Simulation summary

Calculations on the francium mercury selenide Fr$_2$HgSe (Fm$\bar{3}$m) with r²SCAN+rVV10 yield a volume of 40.4 A^3/atom.

Calculations on Sb$_2$AsS$_4$Cl (C2/m) with r²SCAN+rVV10 yield a volume of 23.8 A^3/atom.

With r2SCAN, we obtain for La2PtGa7 (P4mm) a volume of 20.2 A^3/atom.

With r2SCAN, we obtain for the Rh-Zn-In-Ga compound Rh$_4$Zn$_2$InGa (P4/mmm) a volume of 14.1 A^3/atom.

With r2SCAN, we obtain for ScAg2In4 (P4/mmm) a volume of 22.1 A^3/atom.

Calculations on Sm9Sb5O5 (P4/n) with r2SCAN yield a volume of 24.2 A^3/atom. Experiment gives it a volume of 23.80 Å³/atom (296 K, diffraction).

Calculations on C13H14CoN2O8S2 (P-1) with r²SCAN+rVV10 yield a volume of 10.2 A^3/atom.

With r2SCAN, we obtain for the barium palladium zinc germanide Ba$_2$Pd$_3$ZnGe$_4$ (P$\bar{4}$m2) a volume of 21.2 A^3/atom.

With r²SCAN+rVV10, we obtain for the indium niobium telluride InNbTe$_2$ (P$\bar{6}$m2) a volume of 28.5 A^3/atom.

Calculations on LaMn3Ti4O12 (Im-3) with r²SCAN+U yield a volume of 10.9 A^3/atom.

Calculations on the Ag-Zn-Al compound Ag$_6$ZnAl$_5$ (C2/m) with r2SCAN yield a volume of 16.3 A^3/atom.

With r2SCAN, we obtain for the lanthanum vanadium nitride La$_2$V$_2$N$_5$ (C2/m) a volume of 13.5 A^3/atom.

Calculations on CuV$_3$(PO$_4$)$_6$ (R3) with r2SCAN yield a volume of 12.4 A^3/atom.

Calculations on delta-germanium disulfide with r²SCAN+rVV10 yield a volume of 23.9 A^3/atom. In experiments on GeS2 (I-42d), the volume is 22.88 Å³/atom (diffraction).

Calculations on the rubidium lithium plutonium telluride RbLiPuTe$_3$ (Cmcm) with r²SCAN+rVV10 yield a volume of 34.0 A^3/atom.

With r2SCAN, we obtain for the Ta-Nb-Mo compound Ta$_4$NbMo$_3$ (Pmmm) a volume of 17.0 A^3/atom.